| compound | symmetry | experiment | functional | remark | computed band gap [eV] |
|---|---|---|---|---|---|
| AgCuGa2Se4 | I-4, No. 82 | - | DD-r2SCANH with spin-orbit coupling | - | 1.24 |
| HOF | P212121 | - | HSE06 | - | 5.77 |
| TaW2 | P4/mmm | - | r2SCAN | - | 0.00 |
| Ca5(BO3)3F | Cm, No. 8 | - | HSE06 | - | 6.04 |
| Cs2MgGeTe4 | Fddd, No. 70 | - | r2SCAN+rVV10 | - | 1.17 |
| ordered Hg0.5Cd0.5O | C2/m, No. 12 | - | HSE06 | - | 1.96 |
| BiNiO3 | P21/c | BiNiO3 (triclinic distorted perovskite, P-1): band gap = 1.1 eV (powder, soft X-ray emission and absorption) | r2SCAN | - | 1.02 |
| Ba2InNpS6 | P21/c, No. 14 | - | HSE06 | - | 1.03 |
| MgCN2 | I-42d, No. 122 | - | DD-RSH-CAM | - | 5.96 |
| Ba4BiZr2SbO12 | R3, No. 146 | - | HSE06 | - | 4.18 |
| LuScAl2O6 | Pmc21, No. 26 | - | r2SCANh | - | 6.01 |
| Mn2SnTe4 | Pnma, No. 62 | - | HSE06 | - | 0.30 |
| BaB2C8 | Amm2 | - | HSE06 | - | 0.27 |
| MgAl14O18(NO3)2(OH)6 | R-3 | - | r2SCAN+rVV10 | - | 1.67 |
| La3RhO7 | Cmcm, No. 63 | - | HSE06 | - | 0.99 |
| HoS2 | P4/nmm, No. 129 | - | r2SCAN | 4f levels left out | 0.00 |
| MgBeSe2 | P-4m2, No. 115 | - | TASK | - | 4.30 |
| YSc6Se8 | P63mc | - | r2SCAN | - | 0.00 |
| arsenopyrite-type RhP2 | P21/c | optical gap = 1.0 eV (300 K, direct, approximate) | HSE06 | - | 0.82 |
| ordered K0.5Na2.5VOS3 | Pna21, No. 33 | - | PBEsol | - | 1.94 |
| Ba4Al6O13 | I-43m | - | an optimally tuned hybrid with spin-orbit coupling | - | 5.83 |
| Zn2InNS2 | Cmc21 | - | HSE06 | - | 2.30 |
| GaSn2Si2 | I-4 | - | r2SCAN+rVV10 | - | 0.00 |
| BaSiO3 | P-1, No. 2 | - | DD-r2SCANH with spin-orbit coupling | - | 7.88 |